DFT results

HSE06+D3 run on gamma-gallium monoselenide (R3m, #160), uniaxial strain ε = +0.5% along [112̄0] finished: calculated bandgap = 1.85 eV; vs experimental value: unstrained GaSe (R3m): band gap 2.1 eV (Photoluminescence)
GGA-PBEsol run on Ti2AlC MAX phase (P63/mmc), -1% uniaxial strain along [1-100] finished: calculated bandgap = 0.00 eV; vs experimental value: unstrained Ti2AlC (MAX phase, P63/mmc): band gap 0 eV (a metal, no gap)